Computed values

BaPbAl4Te8 [P422], -1.5% biaxial strain in the (001) plane by DFT (PBE) -> volume 33.7 Å³ per atom
K2PdC2 [P-3m1], +1.2% uniaxial strain along [0001] by DFT (PBE) -> volume 24.6 Å³ per atom
tetragonal ordered BaZr₀.₅Ti₀.₅O₃ [P4/mmm, tetragonal], at 4 GPa by DFT-LDA -> volume 13.0 Å³ per atom
cubic Ba₂SnTiO₆ [Fm3̄m, cubic], -3% uniaxial strain along [110] by PET-MAD-S 1.6 (machine-learned potential) -> volume 13.2 Å³ per atom
hexagonal HfCo₆Ge₆ [P6/mmm, hexagonal], +1.2% biaxial strain in the (0001) plane by PET-OMat-S (machine-learned potential) -> volume 13.4 Å³ per atom
monoclinic ordered Hf₀.₅Ti₀.₅SSe [C2, monoclinic] by PET-OMat-S (machine-learned potential) -> volume 31.2 Å³ per atom
GdRhGa [Pnma] by PBE+U -> volume 19.6 Å³ per atom
rhombohedral scandium orthoaluminate (ScAlO₃) [R32, rhombohedral], R32 order with 88% unlike pairs by rigid-ion Morse (force field) -> volume 10.1 Å³ per atom [lab value: ScAlO3 (Pnma): volume = 9.30 Å³/atom (283 K, diffraction)]
tetragonal TaMoCo₆ [P4/mmm, tetragonal], +4.5% biaxial strain in the (001) plane by DFT (PBE) -> volume 12.3 Å³ per atom
rhombohedral PbGePAs [R3m, rhombohedral] by rev-vdW-DF2 -> volume 29.6 Å³ per atom
corundum (aluminum(III) oxide), at 10 GPa by DFT (PBEsol) -> volume 8.2 Å³ per atom [lab value: Al2O3 (R-3c) at ambient pressure: volume = 8.48 Å³/atom (diffraction)]
monoclinic ordered Sr₀.₅Ca₀.₅Cd₂Bi₂ [P2/m, monoclinic], +1.5% biaxial strain in the (001) plane by PET-MAD-S 1.6 (machine-learned potential) -> volume 32.5 Å³ per atom
orthorhombic Al₄O₅ [Cmcm, orthorhombic], at 7.5 GPa by MACE-MPA-0 (machine-learned potential) -> volume 10.1 Å³ per atom
monoclinic CuZnS₂ [C2/m, monoclinic] by PET-OMAD-S (machine-learned potential) -> volume 16.1 Å³ per atom
cubic AgCu₂In [F4̄3m, cubic] by DFT (PBEsol) -> volume 15.2 Å³ per atom
orthorhombic ordered GeZr₀.₅Hf₀.₅O₃ [Amm2, orthorhombic] by SevenNet-l3i5 (machine-learned potential) -> volume 14.5 Å³ per atom
hexagonal boron nitride (BN) [P6̄m2, hexagonal], +3% uniaxial strain along [11-20] by GFN1-xTB (tight binding) -> volume 9.4 Å³ per atom [lab value: unstrained BN (F-43m): volume = 5.91 Å³/atom (diffraction)]
SC16 gallium monoarsenide by MACE-MPA-0+D3(BJ) (machine-learned potential) -> volume 21.2 Å³ per atom [lab value: GaAs (F-43m): volume = 22.59 Å³/atom (diffraction)]
Hf2TaNbN4 [P-6m2], P-6m2 order with 40% unlike pairs by PET-MAD-S 1.6 (machine-learned potential) -> volume 11.0 Å³ per atom
In4TeSeS2 [P3m1] by r2SCAN+D3(BJ)+SOC -> volume 29.4 Å³ per atom
rhombohedral ordered Al₀.₅In₀.₅N [R3̄m, rhombohedral] by PET-OMAD-S (machine-learned potential) -> volume 10.4 Å³ per atom
IrCo2Pt [I-4m2], -0.5% biaxial strain in the (100) plane by DFT (PBEsol) -> volume 12.5 Å³ per atom
rhombohedral Fe₃Co₂Pd₂ [R3m, rhombohedral] by DFT-LDA -> volume 11.7 Å³ per atom
monoclinic BaNCOCl [P2₁/m, monoclinic] by SevenNet-l3i5 (machine-learned potential) -> volume 20.3 Å³ per atom
orthorhombic Rb₂SrSnIBr₅ [Pmmm, orthorhombic], at 0.5 GPa by PET-MAD-S 1.6+D3(BJ) (machine-learned potential) -> volume 40.5 Å³ per atom
MgInAlO4 [Imma], +2% uniaxial strain along [001] by SevenNet-0+D3(BJ) (machine-learned potential) -> volume 11.4 Å³ per atom
W3ReS4Se4 [P3m1] by rev-vdW-DF2 -> volume 19.4 Å³ per atom
Sc2In3GaN6 [Cm], +1.2% biaxial strain in the (001) plane by DFT (PBEsol) -> volume 11.8 Å³ per atom
monoclinic InGaNAs [Cm, monoclinic] by DFT (PBEsol) -> volume 18.8 Å³ per atom
FeSi-type ruthenium monosilicide [P2₁3, cubic], at 6 GPa by DFT (PBE) -> volume 12.9 Å³ per atom
monoclinic TiMoN₂ [Cc, monoclinic], -0.75% biaxial strain in the (100) plane by r2SCAN meta-GGA -> volume 9.8 Å³ per atom
monoclinic ordered Hf₀.₂₅Ti₀.₇₅O₂ [P2, monoclinic], +1% biaxial strain in the (001) plane by DFT (PBEsol) -> volume 10.7 Å³ per atom